1. AgCuAl (space group I4mm), at a pressure of 16 GPa: PBEsol average volume per atom 12.9 Å3/atom
2. HfSiS (space group P4/nmm), (001) plane strained biaxially by +2%: AM05 average volume per atom 16.5 Å3/atom; vs measured: unstrained HfSiS (P4/nmm): volume 16.52 Å³/atom (diffraction)
3. SnPtTe<sub>4</sub> (space group P3m1): PBE+D3(BJ) average volume per atom 27.6 Å3/atom
4. cubic SZO, at a pressure of 7.5 GPa: PET-OMat-S (machine-learned potential) average volume per atom 13.9 Å3/atom; vs measured: SrZrO3 (Pnma) at ambient pressure: volume 13.79 Å³/atom (diffraction)
5. ordered Ga<sub>0.2</sub>Sc<sub>0.8</sub>N (space group R-3m): PBE average volume per atom 11.1 Å3/atom
6. MgAl<sub>2</sub>S<sub>2</sub>Se<sub>2</sub> (space group I4<sub>1</sub>md), (001) plane strained biaxially by +2.4%: PET-OMAD-S (machine-learned potential) average volume per atom 20.6 Å3/atom
7. quartz (silicon dioxide) (space group P3<sub>1</sub>21), at a pressure of 20 GPa: Vashishta (force field) average volume per atom 9.0 Å3/atom; vs measured: SiO2 (P3121) at ambient pressure: volume 12.56 Å³/atom (diffraction)
8. Ti6GaSn (space group P-6m2): PBEsol average volume per atom 16.6 Å3/atom
9. Y2PdInSn4 (space group P4/mmm), -3% uniaxial strain along [110]: PET-OMat-S (machine-learned potential) average volume per atom 23.9 Å3/atom
10. TlSbSTe (space group Pmm2): LDA average volume per atom 26.9 Å3/atom
11. SnSi4Ge5 (space group Cm), -3% uniaxial strain along [001]: SevenNet-0 (machine-learned potential) average volume per atom 22.9 Å3/atom
12. CaZrSb<sub>2</sub> (space group R-3m): PBE average volume per atom 28.3 Å3/atom
13. Ti<sub>2</sub>Nb<sub>3</sub>CN<sub>4</sub> (space group Immm), (010) plane strained biaxially by +2.4%: PBEsol average volume per atom 10.5 Å3/atom
14. ordered CdSe<sub>0.5</sub>Te<sub>0.5</sub> (space group P3m1), (0001) plane strained biaxially by -1.5%: r2SCAN average volume per atom 31.5 Å3/atom
15. W<sub>5</sub>MoN<sub>6</sub> (space group P-6m2), (0001) plane strained biaxially by +1.5%: PET-OMat-S (machine-learned potential) average volume per atom 10.5 Å3/atom
16. ordered Sn<sub>0.75</sub>Ge<sub>0.25</sub>O<sub>2</sub> (space group Cmmm), uniaxial strain ∥ [001]: -1%: rigid-ion Morse (force field) average volume per atom 11.2 Å3/atom
17. TaMo<sub>2</sub> (space group Fmmm): PET-MAD-S 1.6 (machine-learned potential) average volume per atom 16.4 Å3/atom
18. In2AlP2As (space group P3m1), at 2 GPa: GFN1-xTB (tight binding) average volume per atom 23.8 Å3/atom
19. CoNi<sub>7</sub>Al<sub>8</sub> (space group Pmmm), (001) plane strained biaxially by +0.5%: EAM (force field) average volume per atom 11.5 Å3/atom
20. Rb<sub>3</sub>TiF<sub>7</sub> (space group P4/mbm), uniaxial strain ∥ [100]: -0.5%: PBE average volume per atom 18.9 Å3/atom; vs measured: unstrained Rb3TiF7 (P4/mbm): volume 18.28 Å³/atom (diffraction)
21. indium(III) antimonide (InSb) (space group Pmmn): PBEsol average volume per atom 26.8 Å3/atom; vs measured: InSb (F-43m): volume 33.85 Å³/atom (diffraction)
22. CaTi<sub>2</sub>O<sub>5</sub> (space group Pmmn), at a pressure of 5 GPa: PET-MAD-S 1.6 (machine-learned potential) average volume per atom 11.7 Å3/atom
23. Sr<sub>3</sub>Sn<sub>2</sub>Te<sub>7</sub> (space group I4/mmm), at a pressure of 2 GPa: PBEsol average volume per atom 33.0 Å3/atom
24. Co<sub>4</sub>Al<sub>3</sub>Si (space group R3), (0001) plane strained biaxially by +1.6%: PBEsol (remark: doubtful) average volume per atom 11.6 Å3/atom
25. Cr<sub>2</sub>SbTe (space group P-6m2), (0001) plane strained biaxially by +2.4%: r2SCAN+rVV10 average volume per atom 22.7 Å3/atom
26. SnGe<sub>2</sub>Te<sub>3</sub> (space group Cm): PBEsol average volume per atom 28.8 Å3/atom
27. MnP-type nickel germanide: MACE-MPA-0 (machine-learned potential) average volume per atom 13.7 Å3/atom; vs measured: volume 13.40 Å³/atom (diffraction)
28. Mg<sub>6</sub>ZnSe<sub>7</sub> (space group R-3m): MACE-MPA-0 (machine-learned potential) average volume per atom 20.6 Å3/atom
29. InB7N8 (space group Cmm2), at 8 GPa: GFN1-xTB (tight binding) average volume per atom 8.6 Å3/atom
30. HfAg (space group P4/nmm): PBEsol average volume per atom 18.8 Å3/atom
31. La4Y2O9 (space group C2/m), +1% biaxial strain in the (001) plane: PBE average volume per atom 15.8 Å3/atom
32. Nb4TaVC2N4 (space group Cm), -1% uniaxial strain along [100]: PET-OMat-S (machine-learned potential) average volume per atom 10.8 Å3/atom